Mn2IrO4 [P2/m] | HSE06 | volume per atom: 11.2 Å3/atom
C2Cl3N [Cmc21], at 3 GPa | rVV10 | volume per atom: 17.1 Å3/atom
BaSiO3 [P212121], +2.4% biaxial strain in the (001) plane | r²SCAN | volume per atom: 16.5 Å3/atom
sodium silver fluoride Na2AgF3 [P-3m1] | LDA | volume per atom: 12.0 Å3/atom
Hf4FeZn [P4/mmm] | PBEsol | volume per atom: 18.0 Å3/atom
hafnium vanadium tungsten oxide HfVW2O10 [Cm] | r²SCAN | volume per atom: 13.3 Å3/atom
Ba2LaNbO6 [C2/m] | r²SCAN | volume per atom: 16.2 Å3/atom; vs expt.: volume 15.61 Å³/atom (300 K, diffraction)
gallium sulfide GaS [R-3m], -1% (10-10) biaxial strain | HSE06+D3 | volume per atom: 21.7 Å3/atom; vs expt.: unstrained GaS (P63/mmc): volume 21.57 Å³/atom (diffraction)
Ni5Al6 [Immm] | HSE06 | volume per atom: 12.5 Å3/atom
Rh [R-3m] | PBEsol | volume per atom: 13.5 Å3/atom; vs expt.: Rh (Fm-3m): volume 13.75 Å³/atom (diffraction)
barium gold indium silicide Ba2Au4InSi3 [P-4m2] | PET-OMat-S (machine-learned potential) | volume per atom: 23.0 Å3/atom
C3H8ClNO4 [P21/c], at p = 2 GPa | SevenNet-l3i5+D3(BJ) (machine-learned potential) | volume per atom: 8.2 Å3/atom; vs expt.: C3H8ClNO4 (P21/c) at ambient pressure: volume 9.71 Å³/atom (293 K, diffraction)
Ag1 F1 Ge1 Se1 [P4/nmm] | optB88-vdW | volume per atom: 18.3 Å3/atom
intermetallic Ti2VNi3 [R-3m], uniaxial strain ε = -2% along [1-100] | r²SCAN | volume per atom: 12.8 Å3/atom
potassium sodium lanthanum fluoride K2NaLaF6 [P4/mcc] | PBEsol | volume per atom: 18.0 Å3/atom
sodium tantalum iodide NaTaI6 [C2/m], -1% (010) biaxial strain | HSE06+D3 | volume per atom: 40.1 Å3/atom